Computed values

According to DFT (PBEsol), intermetallic FeIr₄In₃ in P4/mmm, No. 123 (at the lattice parameters of FeIr₄Al₃) has a bulk modulus of 448 GPa.

According to r2SCAN meta-GGA, ZrGeO₄ in I4₁/amd, No. 141 has a bulk modulus of 212 GPa. In experiments on ZrGeO4 (I41/a), the bulk modulus is 238 GPa (high-pressure angle-dispersive powder X-ray diffraction).

At the MACE-MPA-0 (machine-learned potential) level, La₂CoAuC (lanthanum cobalt gold carbide) in P4/mmm, No. 123 shows a bulk modulus of 88 GPa.

According to DFT (PBEsol), NaSeO₄ in P1̄, No. 2 has a bulk modulus of 29 GPa.

At the DFT (PBEsol) level, Sn3CuPd2 in R-3c shows a bulk modulus of 113 GPa.

According to GFN1-xTB (tight binding), In₆NP₄As in P3m1, No. 156 has a bulk modulus of 63 GPa.

According to SevenNet-l3i5 (machine-learned potential), RhFeBi2O8 in Cmmm has a bulk modulus of 145 GPa.

At the PET-OMat-S (machine-learned potential) level, Fe₃Se₄ (iron selenide) in P6₃/m, No. 176 shows a bulk modulus of 37 GPa.